[PBE0] Ti2AlC MAX phase: magnetic moment per atom = 0.06 μB/atom
[LAK] hexagonal MnPtGa [P63/mmc]: magnetic moment per atom = 1.37 μB/atom; vs experiment: saturation moment per atom 1.05 μB (Ni2In type, powder, magnetometry)
[DFT (LDA)] bismuth manganese trioxide (BiMnO3) [C2/c] (remark: in its own antiferromagnetic order): magnetic moment per atom = 0.00 μB/atom; vs experiment: saturation moment per atom 0.72 μB (monoclinic perovskite)
[rVV10] Ni12 P7 Yb2 [P-6]: magnetic moment per atom = 0.00 μB/atom
[RPBE] Ce3 Ga3 Ge2 O10 S3 [P-62c]: magnetic moment per atom = 0.10 μB/atom
[PBE0] Nd3Te4 [I-43d] (remark: 4f moments left out): magnetic moment per atom = 0.05 μB/atom
[vdW-DF2] dolerophanite (copper(II) oxysulfate) (remark: in its own antiferromagnetic order): magnetic moment per atom = 0.00 μB/atom; vs experiment: CuS0.5O2.5 (alloy, C2/m): saturation moment per atom 0.0575 μB (along b, 1.5 K, neutron diffraction)
[DFT-PBEsol] barium nickel tungstate (Ba2NiWO6) [Fm-3m] (remark: in its own antiferromagnetic order): magnetic moment per atom = 0.00 μB/atom
[DFT-PBE] B1 gadolinium(III) nitride: magnetic moment per atom = 3.50 μB/atom; vs experiment: saturation moment per atom 3.3 μB (0 K)
[r2SCAN+D4] Bi2Fe4O9 [Pbam] (remark: in its own antiferromagnetic order): magnetic moment per atom = 0.00 μB/atom
[DFT-PBEsol] Co3 Nb1 [P63mc]: magnetic moment per atom = 0.45 μB/atom; vs experiment: Co3 Nb1 (C15, Fd-3m): saturation moment per atom 0.128 μB
[vdW-DF-cx] Eu1 K1 S4 Si1 [P21]: magnetic moment per atom = 0.86 μB/atom